Task: estimate the hybrid DFT (HSE06) result for Pb$_3$ZnSTe$_3$ (Amm2, #38).
Answer: calculated band gap 1.17 eV

Q: What does HISS give for the (101) surface of V5S4 (I4/m) (11.8 Å film)?
A: The calculated band gap is 0.00 eV.

In the lab, bulk LiMgN (alloy, Fm-3m) shows a band gap of 3.3 eV.
Q: What does sX-LDA give for the (110) surface of LiMgN (F-43m) (8.8 Å film)?
A: The calculated band gap is 1.80 eV.

Q: What does hybrid DFT (HSE06) give for MgAg5Ga6 (C2/m)?
A: The calculated band gap is 0.00 eV.

Task: estimate the PBEsol+DMFT result for NiAl$_2$B$_2$ (P4/mbm, #127).
Answer: calculated band gap 0.00 eV

Task: estimate the HSEsol result for a (110)-oriented Ti$_2$PdCu$_2$ surface (P4/nmm, #129) (6.7 Å film).
Answer: calculated band gap 0.00 eV

Q: What does DFT (r2SCAN) give for CSi7 (C2/m)?
A: The calculated band gap is 0.00 eV.

Task: estimate the DFT (PBEsol) result for the (100) surface of SrCaGe (P4/nmm) (7.3 Å film).
Answer: calculated band gap 0.00 eV

Q: What does DFT (r2SCAN) give for a (010)-oriented Rb$_2$TlBr$_3$ surface (Immm, #71) (10.1 Å film)?
A: The calculated band gap is 4.24 eV.

Q: What does r²SCAN+SOC give for HgGa$_2$Po$_4$ (I$\bar{4}$2m, #121)?
A: The calculated band gap is 0.00 eV.

Q: What does DFT (r2SCAN) give for the (100) surface of LaCoGeN (P4/nmm) (7.6 Å film)?
A: The calculated band gap is 0.00 eV.

Q: What does HSEsol give for BaAg2GaGe (P4/nmm)?
A: The calculated band gap is 0.00 eV.